| Compound | Space group | System | experiment | Method | Remark | Result |
|---|---|---|---|---|---|---|
| BeO | P42/mnm | neutral O vacancy, 32-atom cell, O-rich | - | DFT-LDA | doubtful: it includes the strain energy of another functional's geometry | E<sub>f</sub> 8.1 eV |
| MoSSe | P3m1, trigonal | - | MoSSe (P3m1): a = 3.25 Å (film, 1 layer, 13 K, STM height profile) | PBE+D3(BJ) | - | lattice constant a 3.210 Å; c-axis lattice parameter 24.77 Å; density ρ 6.219 g/cm^3; average nearest-neighbor distance 2.444 Å; average interlayer spacing 6.192 Å |
| LiSr<sub>2</sub>CoN<sub>2</sub> | P4<sub>2</sub>/mnm, tetragonal | neutral Co monovacancy, 24-atom simulation cell | - | DFT (PBE) | - | average outward displacement of the defect's nearest neighbors 0.164 Å; displacement d<sub>max</sub> of the most displaced host atom 0.164 Å |
| Na<sub>2</sub>MgSe<sub>2</sub> | Ibam, orthorhombic | P dopant on a Se site, substituted fraction x = 1/12 | - | HSE06@PBE | - | calculated widest gap in the density of states around E<sub>F</sub> 1.315 eV; calculated E<sub>gap</sub> (HOMO-LUMO) 1.164 eV; total spin moment per cell 1 μ_B; maximum local spin moment 0.251 μ_B |
| Au<sub>2</sub>Ag | Immm, orthorhombic | neutral Au monovacancy, Ag-rich case, periodic cell with 27 atoms | - | DFT (PBEsol) | - | E<sub>f</sub> 0.7 eV |
| ordered SnTe<sub>0.125</sub>S<sub>0.375</sub>Se<sub>0.5</sub> | - | 2D form | - | DFT (PBE) | - | ionization potential (IP) 4.0 eV |
| ordered Ga<sub>0.4</sub>Al<sub>0.6</sub>Sb<sub>0.8</sub>As<sub>0.2</sub> | Cm, monoclinic | neutral Sb-on-Al antisite (site 2 of 3), 30-atom simulation cell | - | DFT (PBE) | - | average outward displacement of the defect's nearest neighbors 0.255 Å; displacement d<sub>max</sub> of the most displaced host atom 0.321 Å |
| (001)-oriented FeB-type YNi surface | Pnma, orthorhombic | film 5.4 angstroms in thickness | - | DFT (PBE) | - | E<sub>vac</sub> − E<sub>F</sub> 3.0 eV |
| (001)-oriented Pt2Mo-type VNi<sub>2</sub> surface | - | film 7.5 angstroms in thickness | - | MEAM (force field) | - | surface energy γ 2.4 J/m2 |
| Ga<sub>3</sub>Al<sub>3</sub>NP<sub>5</sub> | Cm, monoclinic | neutral P-on-Ga antisite (next to 2 N and 2 P), 36-atom supercell, referenced to the pure elements | - | PET-MAD-S 1.6 (machine-learned potential) | - | E<sub>f</sub> 1.8 eV |
| GeSi<sub>11</sub> | P3m1, trigonal | In dopant on a Ge site, substituted fraction x = 1/4 | - | MACE-MPA-0 (machine-learned potential) | - | substitution energy 1.2 eV |
| (110)-oriented ScNbGa<sub>2</sub> surface | P4/mmm, tetragonal | film 4.1 angstroms in thickness | - | DFT (PBEsol) | - | calculated energy gap 0.0 eV |
| NbW3S2Se6 | P3m1 | P substituting for Se (site 1 of 6), 1 in 18 | - | rev-vdW-DF2 | - | electronic DOS in a window of about ±0.4 eV centered on the Fermi energy 0.337 states/eV per atom |
| ordered AlSe<sub>0.5</sub>S<sub>0.5</sub> | P-6m2, hexagonal | Sb dopant on a Se site, doped at 1 in 8, biaxially strained by -2.25% in the (0001) plane | - | PBE+D3(BJ) | doubtful: the moment doesn't fit the electron count, so bands are partly filled on this k-mesh | total spin moment per cell 0.556 μ_B; maximum local spin moment 0.146 μ_B |
| ScGa2 | Fd-3m | - | - | DFT-LDA | - | electronic DOS in a window of about ±0.4 eV centered on the Fermi energy 0.468 states/eV per atom |
| ordered NaTa<sub>0.5</sub>Nb<sub>0.5</sub>O<sub>3</sub> | R3, rhombohedral | - | - | DFT (PBE) | - | static ε<sub>r</sub> 63 |
| HfSnO<sub>4</sub> | P2/c, monoclinic | - | - | PBE+U | - | volume per atom 15 Å³ per atom |
| Au | - | (111) film, about 7 Å thick, with Ag for the outermost Au | - | DFT-LDA | - | electronic DOS in a window of about ±0.2 eV centered on the Fermi energy 0.315 states/eV per atom |
| (11-20)-oriented ordered InP<sub>0.5</sub>Sb<sub>0.5</sub> surface | P3m1, trigonal | film 6.6 angstroms in thickness | - | RPBE | - | CBM depth below vacuum 4.0 eV |
| (11-20)-oriented hexagonal close-packed Al surface | - | film 11.4 angstroms in thickness | Al (Fm-3m): work function = 4.08 eV (approximate, electrode metal) | DFT (PBE) | - | E<sub>vac</sub> − E<sub>F</sub> 3.8 eV |
| (10-10)-oriented wurtzite AlP surface | - | film 10.0 angstroms in thickness | - | DFT (r2SCAN) | - | surface energy γ 0.9 J/m2 |
| GeSn3O8 | Immm | P substituting for O (site 3 of 3), 1 in 16 | - | DFT (PBEsol) | - | calculated E<sub>gap</sub> (HOMO-LUMO) 0.041 eV |
| (001)-oriented RuNi<sub>2</sub>Si<sub>6</sub> surface | Immm, orthorhombic | film 11.7 angstroms in thickness | - | DFT (r2SCAN) | - | electronic DOS in a window of about ±0.2 eV centered on the Fermi energy 0.365 states/eV per atom |
| chalcopyrite MgSiAs<sub>2</sub> | - | - | a = 5.908, c = 10.6 Å | DFT (r2SCAN) | - | lattice constant a 5.914 Å; c-axis lattice parameter 10.69 Å |
| Bi<sub>2</sub>PCl<sub>2</sub>I | Pmn2<sub>1</sub>, orthorhombic | 2D form, 2-layer stack | - | hybrid DFT (HSE06) | - | ionization potential (IP) 5.5 eV |
| LuYO3 | P3m1 | Ca substituting for Lu, 1 in 6 | - | WC | doubtful | total spin moment per cell 0.011 μ_B; maximum local spin moment 0.001 μ_B |
| Mg<sub>2</sub>BeB<sub>2</sub>O<sub>6</sub> | Pnn2, orthorhombic | - | - | MACE-MPA-0 (machine-learned potential) | - | volume per atom 9 Å³ per atom |
| GaAlO<sub>3</sub> | R3c, rhombohedral | Pb dopant on an Al site, substituted fraction x = 1/8 | - | DFT (PBE) | - | substitution energy 7.9 eV |
| PdNi | C2/m, monoclinic | - | - | DFT (PBEsol) | - | electronic DOS in a window of about ±0.2 eV centered on the Fermi energy 1.537 states/eV per atom; average band velocity magnitude at E<sub>F</sub> 2.362 10⁵ m/s; spin polarization P close to the Fermi level -75.77 %; maximum local spin moment 0.780 μ_B |
| ordered W<sub>0.5</sub>Mo<sub>0.5</sub> | Cmmm, orthorhombic | - | - | DFT (PBEsol) | - | calculated energy gap 0.0 eV |
| PtGe<sub>2</sub> | - | slab cut parallel to the (100) plane, roughly 12 angstroms thick | - | DFT (PBE) | - | E<sub>vac</sub> − E<sub>F</sub> 4.7 eV |
| (11-20)-oriented HfNb<sub>2</sub>VC<sub>4</sub> surface | R3m, rhombohedral | film 7.9 angstroms in thickness | - | PET-MAD-S 1.6 (machine-learned potential) | - | surface energy γ 3.5 J/m2 |